Calculated properties

Q: What does r2SCAN meta-GGA give for PNbO4 [#65] (remark: doubtful)?
A: The average DOS within approximately ±0.2 eV of the Fermi level is 0.051 states/eV per atom.

Task: estimate the r2SCAN meta-GGA result for BaAlGe [#187] ((0001) in-plane biaxial strain of +1.5%).
Answer: volume 29.0 Å³/atom

Task: estimate the HSEsol result for HfZr2GeO8 [#38].
Answer: calculated minimum vertical band gap 4.234 eV

Q: What does GGA-PBE give for ordered Sc0.75In0.25N [#12] (under uniaxial strain of +1.5% in the [001] direction)?
A: The volume is 12.0 Å³/atom.

Task: estimate the GGA-PBE result for GaAlN2 [P3m1] (P3m1 order with 17% unlike pairs).
Answer: volume 11.2 Å³/atom

Q: What does GGA-PBEsol give for BaMg2P2 [#164] ((0001) in-plane biaxial strain of +2.25%)?
A: The lattice parameter a is 4.439 angstrom, the unit-cell edge length c is 7.402 angstrom, the density ρ is 3.258 g/cm3, the mean nearest-neighbor separation is 2.742 angstrom, the min. Ba–1NN distance is 3.260 angstrom and the longest Ba bond length in the first coordination shell is 3.260 angstrom.
Experiment gives unstrained BaMg2P2 (P-3m1) a = 4.367 Å (powder, Guinier X-ray diffraction).

Q: What does DFT-LDA give for BaGe [#63]?
A: The average DOS within approximately ±0.2 eV of the Fermi level is 0.311 states/eV per atom, the G_Hill is 17.82 GPa and the aggregate Young's modulus Y (VRH) is 45.96 GPa.

Q: What does GGA-PBE give for ordered Hf0.25Zr0.75S2 [#121]?
A: The volume is 20.9 Å³/atom.

Task: estimate the rigid-ion Morse (force field) result for Sr3ZnO4 [#221].
Answer: volume 15.6 Å³/atom

Q: What does MACE-MPA-0 (machine-learned potential) give for CaCuO2 [#123] ((001) in-plane biaxial strain of +3.6%)?
A: The volume is 12.8 Å³/atom.

Q: What does r2SCAN meta-GGA give for B32 LiAl (remark: without LO-TO splitting)?
A: The highest optical phonon frequency at Γ is 364 cm-1.

Task: estimate the SevenNet-0 (machine-learned potential) result for ordered In0.75Al0.25P0.75As0.25 [#39] (under uniaxial strain of +1% in the [010] direction, other dimensions fixed).
Answer: E_strain 0.757 meV per atom and stress along the uniaxial loading direction (positive for tension) 0.934 GPa

Q: What does GGA-PBEsol give for ordered NbAs0.5P0.5 [#8] (under uniaxial strain of +2% in the [001] direction, other dimensions fixed)?
A: The mean nearest-neighbor separation is 2.554 angstrom, the min. As–1NN distance is 2.601 angstrom and the longest As bond length in the first coordination shell is 2.639 angstrom.

Q: What does PBE+D3(BJ) give for trigonal Te (remark: without LO-TO splitting)?
A: The highest optical phonon frequency at Γ is 127 cm-1.
As measured, Te (P3121) has a highest zone-centre phonon of 140 cm⁻¹ (trigonal, 300 K, Raman scattering).

Task: estimate the GGA-PBE result for Cu [#225] (under uniaxial strain of +1.6% in the [110] direction, other dimensions fixed).
Answer: average DOS within approximately ±0.2 eV of the Fermi level 0.300 states/eV per atom, mean Fermi velocity ⟨vF⟩ 10.88 10⁵ m/s, E_strain 2.034 meV per atom and stress along the uniaxial loading direction (positive for tension) 3.108 GPa

Q: What does GGA-PBEsol give for ZrGeSiO6 [#3]?
A: The volume is 18.3 Å³/atom.